1. Be2C (space group Fm-3m), -2.25% uniaxial strain along [111]: DFT-r2SCAN volume 7 Å³ per atom [lab value: unstrained Be2C (Fm-3m): volume 6.77 Å³/atom (diffraction)]
2. CoPt3Al6 (space group P3m1), +2.4% biaxial strain in the (0001) plane: SevenNet-0 (machine-learned potential) volume 16 Å³ per atom
3. In4GaAlAs6 (space group Cm), at 4 GPa: DFT-r2SCAN volume 25 Å³ per atom
4. PdNiGe2 (space group Pmn21), +2.25% biaxial strain in the (001) plane: DFT-r2SCAN volume 15 Å³ per atom
5. MgZn4S3Se2 (space group R3m), -1.2% uniaxial strain along [1-100]: AM05 volume 22 Å³ per atom
6. In2GaAlAs2P2 (space group Pmm2): PET-OMat-S (machine-learned potential) volume 25 Å³ per atom
7. Sc8AlInN10 (space group P2/m), +4.5% biaxial strain in the (001) plane: PET-MAD-S 1.6 (machine-learned potential) volume 12 Å³ per atom
8. Zn3Hg3Se2Te4 (space group P3m1): PET-MAD-S 1.6 (machine-learned potential) volume 30 Å³ per atom
9. MgCu3S4 (space group P4mm), at 8 GPa: SevenNet-l3i5 (machine-learned potential) volume 16 Å³ per atom
10. HfZr4C2O3 (space group R-3m): DFT-PBE volume 13 Å³ per atom
11. B2 CoFe (space group Pm-3m): AM05 volume 11 Å³ per atom [lab value: volume 11.66 Å³/atom (diffraction)]
12. GaB2N3 (space group Imm2), -0.8% biaxial strain in the (001) plane: DFT-PBEsol volume 7 Å³ per atom
13. Al6N5P (space group P-6m2): DFT (LDA) volume 16 Å³ per atom
14. BAlNSb (space group Pmm2): PET-MAD-S 1.6 (machine-learned potential) volume 15 Å³ per atom
15. CdHgCl2Br2 (space group P21/m), +0.8% uniaxial strain along [010]: PBE+D3(BJ) volume 28 Å³ per atom
16. Nb2O5 (space group Pmmn): PBE+D3(BJ) volume 14 Å³ per atom [lab value: Nb2O5 (C2/c): volume 11.91 Å³/atom (diffraction)]
17. BaPb2C2O6F2 (space group R-3m): rev-vdW-DF2 volume 14 Å³ per atom [lab value: volume 14.03 Å³/atom (293 K, diffraction)]
18. MnCoNi6 (space group Pmm2), +4.5% uniaxial strain along [001]: DFT-PBE volume 11 Å³ per atom
19. TiWN2 (space group P-6m2), at 7.5 GPa: MACE-MPA-0 (machine-learned potential) volume 9 Å³ per atom
20. HfGeSi4N8 (space group Pm): PET-OMAD-S (machine-learned potential) volume 12 Å³ per atom
21. GaAl3N4 (space group C2/m): DFT-PBEsol volume 10 Å³ per atom
22. Bi2Te3 (space group R-3m), -0.8% biaxial strain in the (0001) plane: PBE+D3(BJ) volume 33 Å³ per atom [lab value: unstrained Bi2Te3 (R-3m): volume 33.95 Å³/atom (diffraction)]
23. WMo3N4 (space group P63mc), +2% biaxial strain in the (0001) plane: DFT-PBEsol volume 10 Å³ per atom
24. InGa2BN4 (space group Cm), at 5 GPa: GFN1-xTB (tight binding) volume 11 Å³ per atom
25. Pt6Li6Zn2SnGe (space group Fmm2): PET-OMat-S (machine-learned potential) volume 15 Å³ per atom
26. In3Ga2P2As3 (space group R3m): DFT-PBEsol volume 25 Å³ per atom
27. Al4Ga3P5As2 (space group R3m): PET-OMAD-S (machine-learned potential) volume 21 Å³ per atom
28. chalcopyrite silver aluminum telluride, +1.5% uniaxial strain along [100]: DFT (LDA) volume 29 Å³ per atom [lab value: unstrained AgAlTe2 (I-42d): volume 29.31 Å³/atom (diffraction)]
29. Zr3TiO6Te2 (space group Pm): DFT-r2SCAN volume 17 Å³ per atom
30. VAl (space group P4/mmm): DFT-r2SCAN volume 14 Å³ per atom
31. K2TiWO6 (space group Amm2): DFT-r2SCAN volume 13 Å³ per atom
32. PbSn (space group F222), +1% biaxial strain in the (100) plane: DFT-PBEsol volume 30 Å³ per atom